{"compound": "PdSn", "space_group": "Pnma, orthorhombic", "system": "[010] axis strained uniaxially by +0.8%", "method": "DFT (r2SCAN)", "DOS near E_F (about ±0.2 eV) [states/eV per atom]": 0.234, "E_strained − E_unstrained [meV/atom]": 0.159, "σ_uniaxial (tensile > 0) [GPa]": 0.364}
{"compound": "Ti3SiGe", "space_group": "Cmcm, orthorhombic", "method": "optPBE-vdW", "formation enthalpy [eV/atom]": -0.39}
{"compound": "In3BSb4", "space_group": "P4/mmm", "method": "DFT (r2SCAN)", "cell volume per atom [A^3/atom]": 26.3}
{"compound": "K5CuAs2", "space_group": "R-3m, rhombohedral", "method": "DFT (r2SCAN)", "theoretical lowest direct band-gap energy E_dir [eV]": 1.272}
{"compound": "Ti6CoPd", "space_group": "Pm-3, cubic", "method": "MACE-MPA-0 (machine-learned potential)", "remark": "without LO-TO splitting", "ω_max(Γ) [cm^-1]": 276}
{"compound": "CaCoGe", "space_group": "P4/nmm, tetragonal", "system": "P = 6 GPa", "method": "hybrid DFT (HSE06)", "theoretical band gap E_g [eV]": 0.00}
{"compound": "SrPbZn2O2S2", "space_group": "P3m1, trigonal", "system": "+2.4% strain along the [11-20] axis, no transverse cell relaxation", "method": "r2SCAN+rVV10", "strong-absorption onset (α = 10 μm⁻¹) [eV]": 3.359, "reflectance at 589 nm [%]": 19.41, "589 nm refractive index": 2.575, "absorption index k at 589 nm": 0.000, "193 nm refractive index": 2.268, "absorption index k at 193 nm": 1.353}
{"compound": "Cs4MgCdGe2", "space_group": "C2/m, monoclinic", "method": "PET-MAD-S 1.6+D3(BJ) (machine-learned potential)", "lowest Γ-point phonon frequency excluding acoustic modes (imaginary reported as negative) [cm^-1]": 42.99}
{"compound": "FeNi5", "space_group": "P4/mmm, tetragonal", "method": "PET-OMat-S (machine-learned potential)", "bulk modulus [GPa]": 184}
{"compound": "Ge", "space_group": "P43212", "system": "+0.5% biaxial strain in the (001) plane", "method": "DFT (r2SCAN)", "cell volume per atom [A^3/atom]": 21.0, "expt.": "unstrained Ge (P43212): volume = 20.45 Å³/atom (diffraction)"}
{"compound": "Ir7NiGe4", "space_group": "C2/m", "method": "HSE03", "theoretical band gap E_g [eV]": 0.00}
{"compound": "C20H14N4", "space_group": "P-1, triclinic", "system": "P = 3 GPa", "method": "HSE06+D3", "distance from carbon to the furthest atom in its first coordination sphere [Å]": 1.431, "relative volume variation [%]": -15.34}
{"compound": "MnSnGe", "space_group": "I4mm, tetragonal", "method": "HSEsol", "net spin moment [Bohr magnetons per atom]": 1.14}
{"compound": "TaNbAsP", "space_group": "Cm, monoclinic", "system": "strained +4.5% in shear between [100] and [010]", "method": "SevenNet-0 (machine-learned potential)", "E_strained − E_unstrained [meV/atom]": 6.508, "τ [GPa]": 2.734}
{"compound": "HfTi2Te6", "space_group": "P-31m, trigonal", "system": "-1.2% (0001) biaxial strain", "method": "HSE06+D3(BJ)", "theoretical band gap E_g [eV]": 0.00}
{"compound": "SrPb5Te6", "space_group": "C2/m", "method": "PET-OMat-S (machine-learned potential)", "cell volume per atom [A^3/atom]": 36.0}
{"compound": "C8H8N2S2", "space_group": "C2/c, monoclinic", "system": "P = 3 GPa", "method": "rVV10", "theoretical lowest direct band-gap energy E_dir [eV]": 1.239}
{"compound": "Cu5Sn", "space_group": "C2/m", "method": "DFT (PBEsol)", "cell volume per atom [A^3/atom]": 13.0}
{"compound": "Ca2AlNbO6", "space_group": "Fm-3m, cubic", "method": "BEEF-vdW", "cell volume per atom [A^3/atom]": 11.6}
{"compound": "Zn4SSe3", "space_group": "Pmm2", "method": "GLLB-SC", "theoretical band gap E_g [eV]": 2.40}
{"compound": "ordered Zr0.75Ti0.25Se", "space_group": "Fdd2, orthorhombic", "system": "biaxially strained by -2.4% in the (100) plane, cell otherwise fixed", "method": "PET-OMAD-S (machine-learned potential)", "E_strained − E_unstrained [meV/atom]": 21.06, "average in-plane stress (tensile positive) [GPa]": -7.979}
{"compound": "LuPt2Ni", "space_group": "P4/mmm, tetragonal", "method": "WC", "theoretical band gap E_g [eV]": 0.00}
{"compound": "GeAs4S7", "space_group": "P-3m1, trigonal", "system": "at the lattice parameters of GeSb4S7", "method": "TASK", "theoretical lowest direct band-gap energy E_dir [eV]": 0.927}
{"compound": "W2Mo2CrC5", "space_group": "Amm2, orthorhombic", "system": "-1.5% (001) biaxial strain", "method": "DFT (r2SCAN)", "distance from carbon to the furthest atom in its first coordination sphere [Å]": 2.195, "strain along the (001) plane normal [%]": 0.963}
{"compound": "BaCaTe2", "space_group": "P4/mmm", "system": "on the lattice of BaSrTe2", "method": "DFT-LDA", "G_H [GPa]": 19.52, "polycrystalline Young's modulus (Hill) [GPa]": 48.26, "stiffness matrix element C11 [GPa]": 55.18, "stiffness matrix element C12 [GPa]": 27.27, "stiffness matrix element C13 [GPa]": 9.09}
{"compound": "KFeAlH6", "space_group": "P312, trigonal", "system": "at the lattice parameters of KOsAlH6", "method": "hybrid DFT (HSE06)", "average electron effective mass [mₑ]": 1.47}
{"compound": "ZrPd5Ga", "space_group": "P4/mmm", "method": "DFT (PBEsol)", "lowest Γ-point phonon frequency excluding acoustic modes (imaginary reported as negative) [cm^-1]": 108.0}
{"compound": "Au4Pt3", "space_group": "Imm2, orthorhombic", "method": "PET-OMat-S (machine-learned potential)", "lowest Γ-point phonon frequency excluding acoustic modes (imaginary reported as negative) [cm^-1]": 31.14}
{"compound": "Mg3Be2Se4Te", "space_group": "R3m, rhombohedral", "method": "DFT (PBEsol)", "cell volume per atom [A^3/atom]": 23.4}
{"compound": "VClBr3", "space_group": "Pmn2_1, orthorhombic", "system": "P = 1.5 GPa", "method": "r2SCAN+D3(BJ)", "remark": "doubtful: the run may have ended in a false, metastable or unconverged electronic or spin state", "DOS near E_F (about ±0.2 eV) [states/eV per atom]": 0.850, "highest spin moment of any atom [Bohr magnetons]": 1.132}
{"compound": "Rh5Pt4", "space_group": "I4/mmm, tetragonal", "method": "DFT (r2SCAN)", "formation enthalpy [eV/atom]": -0.02}
{"compound": "Y3Ru2Zn4", "space_group": "C2/m, monoclinic", "system": "+1% (001) biaxial strain", "method": "HSEsol", "theoretical band gap E_g [eV]": 0.00}